{"compound": "B2Fe2Pt", "space_group": "P4/mbm", "method": "DFT-r2SCAN", "remark": "doubtful", "formation energy [eV/atom]": -0.1}
{"compound": "Hf4S6SeTe", "space_group": "P3m1", "method": "r2SCAN+rVV10", "formation energy [eV/atom]": -1.7}
{"compound": "O5Sb2", "space_group": "Cmmm", "method": "DFT-PBEsol", "density of states within about 0.4 eV of the Fermi level [states/eV per atom]": 0.210, "energy relative to the C2/c structure [meV/atom]": 107.1}
{"compound": "C7H7FN2S", "space_group": "P-1", "system": "at 2 GPa", "method": "SCAN+rVV10", "hole mass (harmonic mean over directions) [m_e]": 3.080}
{"compound": "CuSeTeV6", "space_group": "P-6", "method": "SevenNet-l3i5 (machine-learned potential)", "remark": "doubtful: it relaxed to a cell whose proportions differ from the given one's by over 8%", "shear modulus (Hill average) [GPa]": 38.73, "Young's modulus (Hill average) [GPa]": 107.1, "elastic constant C11 [GPa]": 214.1, "elastic constant C12 [GPa]": 161.4, "elastic constant C13 [GPa]": 115.3, "elastic constant C33 [GPa]": 182.4}
{"compound": "FeMn3Ni4", "space_group": "I4/mmm", "method": "PBEsol+DMFT", "largest lasting moment of a d shell in the paramagnet [μB]": 3.467, "largest instantaneous moment of a d shell [μB]": 3.637}
{"compound": "B2 OZn", "experiment": "OZn (P63mc): volume = 11.90 Å³/atom (293 K, diffraction)", "method": "SevenNet-0 (machine-learned potential)", "volume [Å³/atom]": 10}
{"compound": "GaPd5", "space_group": "Pmmn", "method": "PET-OMAD-S (machine-learned potential)", "formation energy [eV/atom]": -0.3}
{"compound": "Cs2InSb", "space_group": "P21/m", "system": "-0.5% uniaxial strain along [010]", "method": "DFT-r2SCAN", "hole mass (harmonic mean over directions) [m_e]": 1.243, "energy relative to the unstrained cell [meV/atom]": 0.105, "uniaxial stress, positive in tension [GPa]": -0.136}
{"compound": "Cd4HgS5", "space_group": "R-3m", "method": "DFT-r2SCAN", "volume [Å³/atom]": 21}
{"compound": "Co2FeMnPd6", "space_group": "P21/m", "method": "DFT-PBEsol", "density [g/cm³]": 10.65, "mean distance to the nearest neighbour [Å]": 2.589, "lattice constant a [Å]": 8.389, "lattice constant b [Å]": 3.787, "lattice constant c [Å]": 8.515, "β of the conventional cell [°]": 91.05}
{"compound": "Fe7Ti2", "space_group": "Fmmm", "method": "DFT-PBEsol", "density [g/cm³]": 7.648, "mean distance to the nearest neighbour [Å]": 2.340, "lattice constant a [Å]": 4.480, "lattice constant b [Å]": 8.158, "lattice constant c [Å]": 11.56, "mean distance from the Fe site to its first shell of neighbours [Å]": 2.505}
{"compound": "Be2Cd3SSe4", "space_group": "I-4m2", "system": "under biaxial strain of -1.5% in the (001) plane", "method": "DFT-r2SCAN", "electron effective mass [m_e]": 0.16}
{"compound": "FeAg3F7", "space_group": "Cmmm", "system": "+5.4% shear strain between [100] and [001]", "method": "PBEsol+DMFT", "largest lasting moment of a d shell in the paramagnet [μB]": 4.818, "largest instantaneous moment of a d shell [μB]": 4.835}
{"compound": "In2PAs", "space_group": "P3m1", "method": "DFT-HSE06", "remark": "doubtful: it includes the strain energy of another functional's geometry", "formation energy [eV/atom]": 0.0}
{"compound": "K3BiAs6Se12", "space_group": "P-3", "method": "DFT-PBEsol", "volume [Å³/atom]": 28}
{"compound": "C7H7NO2Te4", "space_group": "P21/c", "method": "rVV10", "lowest optical phonon at the zone centre (negative if imaginary) [cm⁻¹]": 12.00}
{"compound": "CoIrSi2V2", "space_group": "P-4m2", "method": "DFT-PBEsol", "lowest optical phonon at the zone centre (negative if imaginary) [cm⁻¹]": 98.54}
{"compound": "C18H8N4O2", "space_group": "C2/m", "system": "+2% uniaxial strain along [100]", "method": "HSE06+D3(BJ)", "remark": "doubtful", "electron effective mass [m_e]": 1.37}
{"compound": "Lu2ZnSi2", "space_group": "Immm", "method": "AM05", "density of states within about 0.2 eV of the Fermi level [states/eV per atom]": 0.583}
{"compound": "Al4CoCu2", "space_group": "P4/mmm", "method": "DFT (LDA)", "formation energy [eV/atom]": -0.3}
{"compound": "Na3NO3Se", "space_group": "R3c", "system": "on the lattice of Ag3NO3Se", "method": "HLE17", "remark": "doubtful", "hole mass (harmonic mean over directions) [m_e]": 8.747}
{"compound": "Pt2SnU", "space_group": "P63/mmc", "method": "DFT-r2SCAN", "density of states within about 0.2 eV of the Fermi level [states/eV per atom]": 1.161, "spin polarisation near the Fermi level [%]": 38.64, "largest spin moment on one atom [μB]": 1.897}
{"compound": "Pb4Se3Te", "system": "two-dimensional crystal", "method": "DFT-HSE06", "remark": "doubtful: it includes the strain energy of another functional's geometry", "formation energy [eV/atom]": -0.5}